First-principles data

| compound | symmetry | case | functional | remark | result | experiment |
|---|---|---|---|---|---|---|
| BaSbAs | P21/m, No. 11 | - | HISS | - | computed band gap 0.00 eV | - |
| Mg2Sn2SSe3 | Pmm2 | - | DFT (PBEsol) | without LO-TO splitting | highest Γ-point phonon frequency 236 1/cm | - |
| Ca4Nb2O9 (calcium niobium oxide) | P63/m, No. 176 | - | DSH | - | computed band gap 7.21 eV | - |
| Au2CrO2 (gold chromium oxide) | P-3m1, No. 164 | under biaxial strain of -1% in the (0001) plane | r2SCAN+rVV10 | doubtful | density of states within about 0.2 eV of the Fermi energy 0.374 states/eV per atom | - |
| ordered Hf0.5Zr1.5Au | P4mm, No. 99 | - | DFT (PBEsol) | - | min. optical phonon freq. at Γ (imag. as negative) 58.98 1/cm | - |
| InMnGaF6 (indium manganese gallium fluoride) | P312, No. 149 | - | PBEsol+U | - | computed band gap 3.34 eV | - |
| MgNiTh2N4 (magnesium nickel thorium nitride) | Pmm2, No. 25 | - | DFT (PBEsol) | - | bulk elastic modulus 111 GPa | - |
| Co-Pd-Pt compound Co2Pd5Pt | I4/mmm, No. 139 | - | EAM (force field) | - | bulk elastic modulus 213 GPa | - |
| YNbS4 | P2/c | - | optB88-vdW | - | hole eff. mass (directional harmonic avg.) 0.462 mₑ | - |
| LaPt3Al2 | P6/mmm | - | HSE12s | - | volume 18.0 A^3/atom | - |
| InGa3P3As | R3m | - | DFT-LDA | - | computed band gap 0.63 eV | - |
| ScAgSe2 (scandium silver selenide) | P-421m, No. 113 | - | HSE06 hybrid DFT | - | computed band gap 1.41 eV | - |
| ScHfGe4 (scandium hafnium germanide) | Pm, No. 6 | - | HSE12s | - | density of states within about 0.4 eV of the Fermi energy 0.249 states/eV per atom | - |
| VNbMoP3 | R3 | +1.6% biaxial strain in the (0001) plane | r2SCAN meta-GGA | - | min. optical phonon freq. at Γ (imag. as negative) 195.7 1/cm | - |
| Li3H3I2ClBr3 | Cm, No. 8 | under biaxial strain of +1% in the (001) plane | r2SCAN meta-GGA | - | volume 26.3 A^3/atom | - |
| Na2TlInBr4 (sodium thallium indium bromide) | P2/m, No. 10 | - | DFT-LDA | - | volume 29.0 A^3/atom | - |
| SrScNiAs2 | I-4m2 | - | SCAN+rVV10 | - | volume 21.2 A^3/atom | - |
| ordered Mg0.5Hg0.5SnP2 | I-4, No. 82 | - | DFT (PBEsol) | - | C33 85.73 GPa; C44 38.04 GPa; polycrystalline Poisson's ratio ν (Hill average) 0.308; longitudinal sound velocity v_l (polycrystalline) 4.536 km/s; speed of sound (shear waves, polycrystal) 2.391 km/s; elastic Debye temperature θ_D 272.6 K | - |
| SnCdS2 (tin cadmium sulfide) | Pm, No. 6 | in the SnGeS2 lattice | r2SCAN+rVV10 | doubtful: two programs disagree under rVV10 | avg. NN distance at the Cd site (3 neighbors) 2.616 Å | - |
| Ba2MnTeO6 | Fm-3m, No. 225 | - | HSE06 hybrid DFT | not the ground state | volume 13.9 A^3/atom | volume = 13.91 Å³/atom (diffraction) |
| Nb6CN5 | P-3m1, No. 164 | - | DFT (PBEsol) | - | density of states within about 0.4 eV of the Fermi energy 0.445 states/eV per atom; G_Hill 160.4 GPa; Young's modulus (Voigt–Reuss–Hill average) 413.2 GPa; C11 533.1 GPa; C12 193.8 GPa; C13 250.3 GPa | - |
| B19 VPt | Pmma | +0.8% uniaxial strain along [010] | HSE06 hybrid DFT | without LO-TO splitting | highest Γ-point phonon frequency 246 1/cm | - |
| SrRuO3 (strontium ruthenium oxide) | Imma, No. 74 | - | r2SCAN+D3(BJ)-ATM | - | magnetic moment per atom 0.40 μB/atom | SrRuO3 (orthorhombic): saturation moment per atom = 0.28 μB (low temperature) |
| Zr-V-Ru compound ZrVRu2 | P4/mmm, No. 123 | - | DFT (PBEsol) | - | C12 177.9 GPa; C13 158.6 GPa; C33 349.0 GPa; C44 77.93 GPa; largest on-site spin moment 0.576 μ_B; polycrystalline Poisson's ratio ν (Hill average) 0.331 | - |
| Nb-Rh-Pt compound NbRh2Pt | P4/mmm, No. 123 | - | DFT (PBEsol) | - | density of states within about 0.2 eV of the Fermi energy 0.656 states/eV per atom; mean Fermi velocity ⟨v_F⟩ 3.802 10⁵ m/s; G_Hill 153.3 GPa; Young's modulus (Voigt–Reuss–Hill average) 389.9 GPa; C11 442.8 GPa; C12 204.6 GPa | - |
| La2C2SO | Cm, No. 8 | - | DFT (PBEsol) | - | volume 20.3 A^3/atom | - |
| Ba2SrAs2 (barium strontium arsenide) | P-3m1, No. 164 | under biaxial strain of -0.75% in the (0001) plane | mBJ | - | computed band gap 1.16 eV | - |
| Rb3LuBr4Cl2 | P-1 | - | MS1 | - | volume 39.0 A^3/atom | - |
| FeRhCoSi (iron rhodium cobalt silicide) | F-43m, No. 216 | +2% uniaxial strain parallel to [001] | rev-vdW-DF2 | - | volume 11.9 A^3/atom | - |
| Hf-Sc-Cu compound HfScCu | P4/mmm, No. 123 | - | DFT-LDA | - | volume 17.6 A^3/atom | - |
| SrCa2O3 (strontium calcium oxide) | P-3m1, No. 164 | - | rigid-ion Morse (force field) | - | bulk elastic modulus 103 GPa | - |
| Mg2CdZnO4 | I-42m | - | PBE0 | - | computed minimum direct energy gap 3.705 eV | - |